Computed values

When bulk In2S3 (β, tetragonal, spinel type, I41/amd) is measured, the smallest direct gap is 2.03 eV. At the mBEEF level, an In<sub>2</sub>S<sub>3</sub>(010) slab (Fddd) (thickness t = 10.7 Å) shows a theoretical minimum vertical band gap of 1.467 eV.

According to HSE12, SnTeS4 (C2/m) has a theoretical minimum vertical band gap of 1.873 eV.

According to HSE06, Au<sub>3</sub>Rb<sub>5</sub>O<sub>2</sub> (Pbam) has a theoretical minimum vertical band gap of 1.902 eV.

According to r2SCAN, an AlInPAs(100) slab (Pmn2<sub>1</sub>) (thickness t = 10.2 Å) has a theoretical minimum vertical band gap of 1.427 eV.

In the lab, bulk Bi2Se2Te (alloy, R-3m) shows a band gap of 0.25 eV (ARPES at 10-80 K). According to HSE06, the (100) surface of Bi2Se2Te (Immm) (10.6 Å film) has a theoretical minimum vertical band gap of 0.818 eV.

According to PBEsol+D3(BJ), B4PAs2Sb (Cm) has a theoretical minimum vertical band gap of 1.028 eV.

According to HISS, the (110) surface of CaScAuTe3 (P21/m) (10.9 Å film) has a theoretical minimum vertical band gap of 1.804 eV.

According to HSE06, a Hg<sub>2</sub>Cd<sub>3</sub>S<sub>2</sub>Te<sub>3</sub>(010) slab (Cm) (thickness t = 6.6 Å) has a theoretical minimum vertical band gap of 2.031 eV.

According to HSE06, a HgCu<sub>2</sub>GeSe<sub>2</sub>Te<sub>2</sub>(110) slab (Fmm2) (thickness t = 6.0 Å) has a theoretical minimum vertical band gap of 1.352 eV.

According to HSE06, a Zr<sub>2</sub>N<sub>2</sub>Se(10-11) slab (P6<sub>3</sub>/mmc) (thickness t = 6.1 Å) has a theoretical minimum vertical band gap of 1.732 eV.

According to HSE06, the (11-20) surface of BaZnOS (P3m1) (6.0 Å film) has a theoretical minimum vertical band gap of 3.579 eV.

At the HSE12s level, the (010) surface of Ba2SiO4 (P21/m) (11.4 Å film) shows a theoretical minimum vertical band gap of 4.997 eV.

According to LDA, IrMgRbCl<sub>6</sub> (P312) has a theoretical minimum vertical band gap of 2.123 eV.

According to HISS, a Sr<sub>2</sub>CN<sub>2</sub>F<sub>2</sub>(11-20) slab (P-3m1) (thickness t = 10.0 Å) has a theoretical minimum vertical band gap of 4.198 eV.

According to r2SCAN, a CoAsTe(001) slab (P2<sub>1</sub>3) (thickness t = 14.8 Å) has a theoretical minimum vertical band gap of 0.421 eV.

According to HSE06, a (11-20) slab of beryllium mercury zinc telluride Be₂HgZnTe₄ (P3m1) (film 6.3 angstroms in thickness) has a theoretical minimum vertical band gap of 2.465 eV.

At the r2SCAN+D3(BJ)-ATM level, KPF<sub>6</sub> (R-3) shows a theoretical minimum vertical band gap of 8.698 eV.

At the HSE06 level, the (11-20) surface of InAlPSb (R3m) (4.2 Å film) shows a theoretical minimum vertical band gap of 2.315 eV.

According to HSE06, an Al<sub>4</sub>InAs<sub>3</sub>Sb<sub>2</sub>(010) slab (Imm2) (thickness t = 4.2 Å) has a theoretical minimum vertical band gap of 2.069 eV.

At the r2SCAN level, the (110) surface of BaCaZnAs2 (Cmc21) (8.4 Å film) shows a theoretical minimum vertical band gap of 1.545 eV.

According to HSEsol, a Zn<sub>2</sub>Ca<sub>2</sub>SiGe(11-20) slab (P-6m2) (thickness t = 8.4 Å) has a theoretical minimum vertical band gap of 0.681 eV.

According to HSE06, a PbMgF<sub>6</sub>(11-20) slab (R-3) (thickness t = 5.3 Å) has a theoretical minimum vertical band gap of 4.435 eV.

In experiments on bulk SnCsS3 (triclinic, P-1), the band gap is 2.44 eV. At the HISS level, a SnCsS<sub>3</sub>(110) slab (P-1) (thickness t = 10.8 Å) shows a theoretical minimum vertical band gap of 3.539 eV.

At the r2SCAN level, an α-Zr<sub>2</sub>N<sub>2</sub>S(11-20) slab (thickness t = 3.6 Å) shows a theoretical minimum vertical band gap of 1.298 eV.

At the HSE06 level, an AlIrF<sub>6</sub>(10-10) slab (R-3) (thickness t = 7.1 Å) shows a theoretical minimum vertical band gap of 2.280 eV.

According to LDA, the (110) surface of K2SCl6 (C2/m) (11.1 Å film) has a theoretical minimum vertical band gap of 2.223 eV.

According to HSE06, a V<sub>2</sub>HfCaO<sub>8</sub>(100) slab (I-4m2) (thickness t = 10.5 Å) has a theoretical minimum vertical band gap of 4.170 eV.

At the r2SCAN level, an AlAgO<sub>2</sub>(100) slab (Pna2<sub>1</sub>) (thickness t = 5.3 Å) shows a theoretical minimum vertical band gap of 2.311 eV.

At the optPBE-vdW level, NbK<sub>3</sub>Se<sub>2</sub>Te<sub>2</sub> (Fmm2) shows a theoretical minimum vertical band gap of 1.308 eV.

According to BEEF-vdW, a Ba<sub>4</sub>TeI<sub>4</sub>(110) slab (C2/m) (thickness t = 9.2 Å) (remark: doubtful: the gap is so narrow that the bands may be crossed or inverted) has a theoretical minimum vertical band gap of 0.139 eV.

At the HSE06 level, the (100) surface of In2Al3P2As3 (Imm2) (6.1 Å film) shows a theoretical minimum vertical band gap of 1.267 eV.

According to PBEsol, the (001) surface of MgS2 (Pa-3) (12.1 Å film) has a theoretical minimum vertical band gap of 2.485 eV.